DFT results

Crystal, Space group, Case, lab value, Functional, Remark, Result
Sn2HfTiO6, "P4/mmm, no. 123", -, -, HSE, -, theoretical band-gap energy 2.2 eV
hafnium germanate (HfGeO4), "Pmn21, no. 31", -, -, r²SCAN, -, orientationally averaged effective hole mass (harmonic average) 1.740 m0
Zn3CTe, "Pmmm, no. 47", -, -, SCAN, -, D(E) averaged from about 0.2 eV below to about 0.2 eV above EF 0.203 states/eV per atom
Ga2AlAs2P, I-4m2, -, -, PBE+D3, -, bulk elastic modulus 71 GPa
Mg2Zn3O5, "R3m, no. 160", "+2.4% equibiaxial strain in (0001), other strain components zero", -, GGA-PBEsol, -, strain energy 11.46 meV per atom; average of the two in-plane principal stresses (tension taken as positive) 6.968 GPa
GeBiGaSe4, "I-4m2, no. 119", -, -, GGA-PBE, -, D(E) averaged from about 0.2 eV below to about 0.2 eV above EF 0.292 states/eV per atom
PdCoO2 delafossite, -, +1% (0001) biaxial strain, -, PET-OMAD-S (machine-learned potential), -, strain energy 2.483 meV per atom; average of the two in-plane principal stresses (tension taken as positive) 3.870 GPa
WMo3S8, Pmm2, -, -, r2SCAN+rVV10, doubtful, electron effective mass 0.70 m0
InBN2, "R3m, no. 160", under 10 GPa, -, HSE06@PBE, -, theoretical band-gap energy 2.0 eV
aluminium trifluoride (AlF3), "Pm-3m, no. 221", R32 starting configuration, AlF3 (R-3c): band gap 11.0 eV (approximate value), GW (G₀W₀@PBEsol), -, theoretical band-gap energy 12.2 eV
ErNbC2, "R-3m, no. 166", -, -, GGA-PBEsol, -, magnetic moment per atom 0.7 μB/atom
calcium monotelluride (CaTe), "P63/mmc, no. 194", -, CaTe (Fm-3m): optical gap 4.1 eV, GGA-PBEsol, -, theoretical band-gap energy 1.8 eV